According to SevenNet-l3i5 (machine-learned potential), monoclinic In₃ScN₄ [Cm] has an atomic volume of 15.7 A^3/atom. At the GGA-PBEsol level, tetragonal ZrHfSi₂O₈ [I4̄m2] shows an atomic volume of 10.8 A^3/atom. At the PET-OMat-S+D3(BJ) (machine-learned potential) level, AlTaO4 [C2/m] (-1% uniaxial strain along [010]) shows an atomic volume of 11.9 A^3/atom. In the lab, unstrained AlTaO4 (C2/m) shows a volume of 11.73 Å³/atom (diffraction). According to GGA-PBE, rhombohedral ZnHgTe₂ [R3m] (+2.4% equibiaxial strain in (112̄0)) has an atomic volume of 34.1 A^3/atom. According to GGA-PBE, trigonal Ni₃Y₂LuSb₃ [P3m1] (uniaxially strained by -2% along [112̄0]) has an atomic volume of 20.9 A^3/atom. At the GGA-PBEsol level, cubic PdCd₃N [Pm3̄m] shows an atomic volume of 17.6 A^3/atom. According to RPBE, Ni2AgGe [Fm-3m] has an atomic volume of 13.8 A^3/atom. At the EAM (force field) level, ZrW2Mo [P2/m] (at 5 GPa) shows an atomic volume of 16.7 A^3/atom. At the GFN1-xTB (tight binding) level, In6As5N [P31m] (+1.2% biaxial strain in the (0001) plane) shows an atomic volume of 25.9 A^3/atom. According to GGA-PBE, tetragonal Ni₂YSi₂ [I4/mmm] (uniaxially strained by +2% along [001]) has an atomic volume of 15.1 A^3/atom. Measurements on unstrained Ni2YSi2 (I4/mmm) find a volume of 14.97 Å³/atom (diffraction). At the MACE-MPA-0 (machine-learned potential) level, rhombohedral WHfCN [R3m] shows an atomic volume of 11.1 A^3/atom. According to PET-OMAD-S (machine-learned potential), hexagonal ZrHf [P6̄m2] (at p = 4.5 GPa) has an atomic volume of 21.1 A^3/atom. At the GGA-PBE level, B3 ZnO shows an atomic volume of 12.3 A^3/atom. Experimentally, ZnO (P63mc) has a volume of 11.80 Å³/atom (diffraction). At the GGA-PBEsol level, tetragonal Al₂Ga₂PAs₃ [P4̄m2] (-1% equibiaxial strain in (001)) shows an atomic volume of 21.9 A^3/atom. At the Stillinger-Weber (force field) level, rhombohedral Zn₂SeTe [R3m] (-2% equibiaxial strain in (0001)) shows an atomic volume of 25.1 A^3/atom. At the GGA-PBEsol level, HfZrTiN3 [Imm2] (-1.6% uniaxial strain along [100]) shows an atomic volume of 10.8 A^3/atom. At the MACE-MPA-0 (machine-learned potential) level, rhombohedral SnGe₂Si₂ [R3m] (at p = 1 GPa) shows an atomic volume of 24.0 A^3/atom. According to MEAM (force field), monoclinic Ni₄Co₂FeMn [C2/m] (uniaxially strained by -3.6% along [001]) has an atomic volume of 11.1 A^3/atom. At the MACE-MPA-0 (machine-learned potential) level, orthorhombic Zr₂PbBaO₆ [Amm2] shows an atomic volume of 15.3 A^3/atom. According to MACE-MPA-0 (machine-learned potential), rhombohedral Al₂PSb [R3m] (at p = 1 GPa) has an atomic volume of 24.4 A^3/atom. According to GFN1-xTB (tight binding), SnGe [P63/mmc] has an atomic volume of 21.3 A^3/atom. At the SevenNet-0 (machine-learned potential) level, rhombohedral LaHgTe₂ [R3̄m] shows an atomic volume of 38.3 A^3/atom. According to GGA-PBE, monoclinic Si₃Ge₃N₈ [Pm] (+1.2% equibiaxial strain in (001)) has an atomic volume of 11.8 A^3/atom. According to GGA-PBE, tetragonal Ga₂PtFe [P4/mmm] has an atomic volume of 13.7 A^3/atom.